{"formula": "rhombohedral Pd3Se4", "sg": "No. 166", "case": "neutral Se antisite on the Pd site (next to 6 Se), 28 atoms per supercell", "xc": "r²SCAN+rVV10", "mean outward displacement of first-shell atoms from the defect site [Å]": 0.132, "maximum atomic displacement in the host lattice [Å]": 0.133}
{"formula": "monoclinic Cr5S8", "sg": "No. 12", "case": "neutral vacant Cr site (site 3 of 3), 26 atoms per supercell", "xc": "vdW-DF-C09", "remark": "not the ground state", "electronic DOS in a window of about ±0.4 eV centered on the Fermi energy [states/eV per atom]": 0.518, "near-EF spin polarization [%]": 37.55, "total magnetization of the cell [μB]": 18.67, "largest on-site spin moment [μB]": 2.398}
{"formula": "orthorhombic Cd3MgTe2Se2", "sg": "No. 35", "xc": "LDA (VWN)", "hole effective mass (harmonic mean over directions) [m₀]": 0.189}
{"formula": "orthorhombic distrontium stannate (Sr2SnO4)", "sg": "No. 64", "xc": "HSE06 hybrid DFT", "calculated widest gap in the density of states around EF [eV]": 4.616, "calculated gap between the highest occupied and lowest unoccupied levels [eV]": 4.616, "experimental value": "optical gap 4.6 eV (roughly, at an unstated temperature, by optical absorption)"}
{"formula": "monoclinic AlInPSb", "sg": "No. 8", "case": "neutral vacant P site (site 1 of 4), relative to the pure elements, supercell of 32 atoms", "xc": "DFT-LDA", "remark": "doubtful: it includes the strain energy of another functional's geometry", "ΔEf [eV]": 2.3}
{"formula": "NiCu5Al6", "sg": "Cmmm", "case": "neutral Cu vacancy (site 2 of 3), 36-atom cell", "xc": "DFT (PBEsol)", "electronic DOS in a window of about ±0.4 eV centered on the Fermi energy [states/eV per atom]": 0.237}
{"formula": "monoclinic Ir6MnTi5", "sg": "No. 10", "xc": "r2SCAN meta-GGA", "remark": "not the ground state", "electronic DOS in a window of about ±0.4 eV centered on the Fermi energy [states/eV per atom]": 0.623, "near-EF spin polarization [%]": -11.19, "G_VRH [GPa]": 98.67, "E_Hill [GPa]": 259.8, "largest on-site spin moment [μB]": 3.983, "Voigt-Reuss-Hill Poisson ratio ν_VRH": 0.316}
{"formula": "tetragonal copper(II) oxide (CuO)", "sg": "No. 131", "xc": "SevenNet-0 (machine-learned potential)", "G_VRH [GPa]": 13.22, "E_Hill [GPa]": 38.43, "elastic modulus C11 [GPa]": 165.9, "elastic modulus C12 [GPa]": 92.96, "elastic modulus C13 [GPa]": 123.0, "elastic modulus C33 [GPa]": 306.6, "experimental value": "CuO (C2/c): shear modulus 47 GPa (polycrystal, measured elastic data extrapolated to full density), Young's modulus 125 GPa (polycrystal, measured elastic data extrapolated to full density)"}
{"formula": "Pd2Si", "sg": "P31m", "case": "Cu substituting for Pd (4-fold site), 1 in 18", "xc": "DFT (PBEsol)", "substitution energy E_sub [eV]": 0.9}
{"formula": "monoclinic Cd3PbSeS3", "sg": "No. 8", "xc": "r2SCAN meta-GGA", "average volume per atom [Å^3/atom]": 27}
{"formula": "tetragonal MoTi2Sb", "sg": "No. 123", "case": "substitutional Ta impurity at the Ti site, 1 of 16 replaced", "xc": "OFR2", "electronic DOS in a window of about ±0.4 eV centered on the Fermi energy [states/eV per atom]": 0.677}
{"formula": "monoclinic In2TlRbCl4", "sg": "No. 10", "xc": "DFT-LDA", "remark": "doubtful", "hole effective mass (harmonic mean over directions) [m₀]": 0.371}
{"formula": "trigonal Zn3Se2Te", "sg": "No. 156", "xc": "HSE06 hybrid DFT", "calculated widest gap in the density of states around EF [eV]": 1.433, "calculated gap between the highest occupied and lowest unoccupied levels [eV]": 1.433}
{"formula": "CaMg4Au2", "sg": "P42/mnm", "case": "neutral Mg-on-Au antisite, 28-atom cell, from the pure elements", "xc": "HSE06 hybrid DFT", "remark": "doubtful: it includes the strain energy of another functional's geometry", "ΔEf [eV]": 2.1}
{"formula": "Hf3In5", "sg": "Cmmm", "xc": "PET-OMAD-S (machine-learned potential)", "heat of formation [eV/atom]": -0.2}
{"formula": "triclinic Nb2Y2C3", "sg": "No. 2", "case": "neutral vacant C site (next to 3 Nb and 3 Y), relative to the pure elements, supercell of 35 atoms", "xc": "DFT (PBEsol)", "ΔEf [eV]": 2.0}